DFT results

We ran HSE06 on thenardite (anhydrous sodium sulfate) in Fddd and found that its calculated minimum direct band gap is 7.078 eV. When Ga5AlP6 in P3m1 (+1% biaxial strain in the (0001) plane) is calculated with LDA, the calculated minimum direct band gap is 1.018 eV. In experiments on unstrained CdTe (F-43m), the band gap is 1.5 eV (bulk). We ran r2SCAN+D3(BJ) on zinc-blende cadmium(II) telluride ((001) biaxial strain, ε = -0.75%) and found that its calculated minimum direct band gap is 1.227 eV. When orthorhombic CdMg₃O₄ (cadmium magnesium oxide) in Amm2 is calculated with HSE06@PBE, the calculated minimum direct band gap is 3.229 eV. We ran r2SCAN on orthorhombic yttrium monoaluminate (YAlO₃) in Imma (ε_[100] = -2.25%, uniaxial) and found that its calculated minimum direct band gap is 4.964 eV. We ran GW (G0W0 from PBE) on Ba2ZrTiO6 in P4mm and found that its calculated minimum direct band gap is 4.074 eV. When rhombohedral Al₂AsSb in R3m is calculated with r2SCAN, the calculated minimum direct band gap is 1.083 eV. When rhombohedral Na₂TaNbO₆ (sodium tantalum niobium oxide) in R3 is calculated with TPSS, the calculated minimum direct band gap is 2.876 eV. When a nanosheet of AgP₂BiSe₆ is calculated with HSE06@PBE, the calculated minimum direct band gap is 2.509 eV. In the lab, unstrained SiC (3C, F-43m) shows a smallest direct gap of 6.0 eV (298 K). We ran HSE06@PBE on 4H-carborundum ((0001) biaxial strain, ε = +1%) and found that its calculated minimum direct band gap is 4.422 eV. Measurements on unstrained ZnS (zinc-blende, F-43m) find a band gap of 3.67 eV (298 K, direct, optical absorption). We ran PBE on 15R-zinc(II) sulfide in R3m (-3.6% axial strain along [112̄0] at fixed cross-section) and found that its calculated minimum direct band gap is 2.214 eV. We ran SCAN on orthorhombic In₃Ga₂PAs₄ in Imm2 (+6.75% shear, axes [001] and [010]) (remark: doubtful: the gap is so narrow that the bands may be crossed or inverted) and found that its calculated minimum direct band gap is 0.107 eV. We ran HSE06@PBE on tetragonal CaPbZrHfO₆ in I4̄ and found that its calculated minimum direct band gap is 4.837 eV. Measurements on PbHfO3 (perovskite, Pbam) find a band gap of 3.4 eV (optical measurement). We ran HSEsol on cubic lead hafnium oxide and found that its calculated minimum direct band gap is 3.452 eV. When Ba3HfZr2O9 in Cmmm (on the lattice of Ba3HfTi2O9) is calculated with PBE, the calculated minimum direct band gap is 3.542 eV. We ran r2SCAN on monoclinic strontium aluminum tantalate (Sr₂AlTaO₆) in C2/m (ε_[010] = +3%, uniaxial) and found that its calculated minimum direct band gap is 3.995 eV. We ran TPSS on tetragonal SnSi₂Ge₃ in I4̄m2 ((001) biaxial strain, ε = -1.5%) and found that its calculated minimum direct band gap is 0.280 eV. When ZnSnO3 (R-3) at ambient pressure is measured, the optical gap is 3.7 eV (at an unstated temperature, by optical absorption). When rhombohedral zinc tin trioxide (ZnSnO₃) in R32 (at 7.5 GPa) is calculated with HSE06@PBE, the calculated minimum direct band gap is 3.298 eV. When trigonal InGa₃Se₄ (indium gallium selenide) in P3m1 is calculated with PBEsol+D3(BJ), the calculated minimum direct band gap is 0.463 eV. When monoclinic SiGe in Cm is calculated with HSE06, the calculated minimum direct band gap is 1.569 eV. When tetragonal Pb₃Ti₂O₇ (lead titanium oxide) in I4/mmm is calculated with LAK, the calculated minimum direct band gap is 2.440 eV. When monoclinic Sc₂GeSiO₇ in Cm (at 4 GPa) is calculated with PBE0, the calculated minimum direct band gap is 7.393 eV. We ran LAK on dolomite-type BaB₂SnO₆ (using the SrB₂SnO₆ cell parameters) and found that its calculated minimum direct band gap is 5.475 eV. We ran HSE06 on triclinic ZrTi₃O₈ (zirconium titanium oxide) in P1 ((001) biaxial strain, ε = +1%) and found that its calculated minimum direct band gap is 4.182 eV. When monoclinic Na₂H₂OS in Pm is calculated with GW (G0W0 from PBE), the calculated minimum direct band gap is 5.335 eV. Measurements on unstrained GeO2 (rutile, P42/mnm) find a band gap of 4.6 eV. When GeO2 in P6422 (on the lattice of TiO2) is calculated with PBE, the calculated minimum direct band gap is 1.279 eV. As measured, BaS (Fm-3m) has a smallest direct gap of 3.94 eV (NaCl type, single crystal, 2 K, direct gap at X point). When B1 barium sulphide is calculated with PBEsol, the calculated minimum direct band gap is 2.128 eV. When L21 TaFe₂Al is calculated with HSE06, the calculated minimum direct band gap is 1.789 eV. When monoclinic ScGa₂AlN₄ (scandium gallium aluminum nitride) in Pm (ε_[010] = +2%, uniaxial) is calculated with GW (G0W0 from PBE), the calculated minimum direct band gap is 3.636 eV. We ran GW (G0W0 from PBE) on monoclinic AlB₂N₃ in Cm and found that its calculated minimum direct band gap is 4.683 eV. When CSiO4 in C2 is calculated with MS2, the calculated minimum direct band gap is 6.725 eV. We ran HSE06@PBE on monoclinic potassium hexabromostannate(IV) (K₂SnBr₆) in P2₁/c ((001) biaxial strain, ε∥ = -1.5%, ε⊥ = 0) and found that its calculated minimum direct band gap is 2.816 eV.